First-principles data

Li₂H₆PtO₆ (P-3), -2.25% biaxial strain in the (0001) plane, other dimensions held by B1WC -> calculated lowest direct band-gap energy E_dir 4.412 eV
GeSi5 (Cmc21) by MGGAC -> calculated lowest direct band-gap energy E_dir 1.158 eV
Na3Sr3AsSb2 (P-62m) by DFT-LDA -> calculated lowest direct band-gap energy E_dir 1.088 eV
Sn5Ge3Si2 (Cm) by r2SCAN meta-GGA (remark: doubtful: the gap is so narrow that the bands may be crossed or inverted) -> calculated lowest direct band-gap energy E_dir 0.143 eV
K₂ZnMgF₆ (Fm-3m) by DD-PBE0 -> calculated lowest direct band-gap energy E_dir 11.76 eV
CsRbNa2Ti2O6 (Amm2), +1.2% uniaxial strain along [100] by HSE06 hybrid DFT -> calculated lowest direct band-gap energy E_dir 5.297 eV
LaGaF6 (R-3) by r²SCAN0 -> calculated lowest direct band-gap energy E_dir 10.29 eV
cesium nitrite (CsNO₂) (Cm) by HSE06 hybrid DFT -> calculated lowest direct band-gap energy E_dir 4.748 eV
In3Ga5Se5S3 (P3m1) by r²SCAN+rVV10 -> calculated lowest direct band-gap energy E_dir 1.227 eV
AlCsSeS (Ama2), +1% uniaxial strain along [001], other dimensions held by DFT-LDA -> calculated lowest direct band-gap energy E_dir 3.022 eV
ordered PtS₀.₅Se₁.₅ (P-3m1) by r2SCAN meta-GGA (remark: doubtful: the gap is so narrow that the bands may be crossed or inverted) -> calculated lowest direct band-gap energy E_dir 0.586 eV
ordered Sc₀.₂₅Al₀.₇₅N (R3m) by r²SCAN+D3(BJ) -> calculated lowest direct band-gap energy E_dir 3.709 eV
CdCu₂GeS₂Se₂ (Fmm2), -1.2% biaxial strain in the (001) plane by CAM-B3LYP -> calculated lowest direct band-gap energy E_dir 3.908 eV, E_strained − E_unstrained 1.779 meV per atom, mean biaxial stress (tension positive) -1.089 GPa
RhBa₄AsBrCl (P2/m), +2% uniaxial strain along [010] by DFT-LDA -> calculated lowest direct band-gap energy E_dir 1.006 eV
LiSbS₂ (Pnma) by HSE06+D3(BJ) -> calculated lowest direct band-gap energy E_dir 2.455 eV, shear modulus (VRH average) 15.81 GPa, aggregate Young's modulus Y (VRH) 42.24 GPa, VRH Poisson's ratio 0.336, polycrystalline longitudinal elastic wave velocity vl 4.045 km/s, isotropic aggregate VS 2.012 km/s
cadmium thiogallate (CdGa₂S₄) (P-42m) by HSE03 -> calculated lowest direct band-gap energy E_dir 2.650 eV [lab value: CdGa2S4 (I-4): smallest direct gap 3.44 eV (optical absorption)]
Cs3RbS2 (P-4m2), at 1 GPa by HSE06 hybrid DFT -> calculated lowest direct band-gap energy E_dir 2.939 eV
open-framework silicon (Si24) (Cmcm), -0.8% uniaxial strain along [010] by BEEF-vdW -> calculated lowest direct band-gap energy E_dir 0.716 eV [lab value: unstrained Si (Cmcm): smallest direct gap 1.39 eV (powder, optical absorption edge)]
beta-germanium nitride, at 5 GPa by r2SCAN meta-GGA -> calculated lowest direct band-gap energy E_dir 2.937 eV
In5GaP4Sb2 (C222), +1% uniaxial strain along [010], other dimensions held by HSE06 hybrid DFT -> calculated lowest direct band-gap energy E_dir 0.596 eV, E_strained − E_unstrained 0.767 meV per atom, tension-positive uniaxial stress 0.886 GPa
ordered MgS₀.₅Te₀.₅ (P3m1), at 2 GPa by PBE0 -> calculated lowest direct band-gap energy E_dir 3.106 eV
Pt₂Rb₃KH₄ (P-4m2) by HSE06 hybrid DFT -> calculated lowest direct band-gap energy E_dir 2.841 eV
BiInO₄ (P2/c) by HSE06 hybrid DFT -> calculated lowest direct band-gap energy E_dir 1.286 eV
Mg2PbS3 (P-3m1) by DSH -> calculated lowest direct band-gap energy E_dir 2.739 eV
AlNaSe₂ (C2/c), +1.6% biaxial strain in the (001) plane, other dimensions held by r²SCAN-L -> calculated lowest direct band-gap energy E_dir 3.038 eV
LaH₂I (R-3m) by TASK -> calculated lowest direct band-gap energy E_dir 3.712 eV
Rb2LiIrBr6 (P-3m1) by DFT (PBEsol) -> calculated lowest direct band-gap energy E_dir 1.623 eV
RhNaCs₂F₆ (Fm-3m) by HSE06 hybrid DFT -> calculated lowest direct band-gap energy E_dir 4.405 eV
ScLiO2 (P63/mmc) by optB88-vdW -> calculated lowest direct band-gap energy E_dir 3.828 eV
SnTiS₄ (I-4), on the lattice of HfSnS4 by HSE06 hybrid DFT -> calculated lowest direct band-gap energy E_dir 2.193 eV
In3Al2As5 (Imm2), on the lattice of In3Al2P5 by HSE06 hybrid DFT -> calculated lowest direct band-gap energy E_dir 1.934 eV
CdMg2S2Se (R3m), at 8 GPa by HSE06 hybrid DFT -> calculated lowest direct band-gap energy E_dir 2.836 eV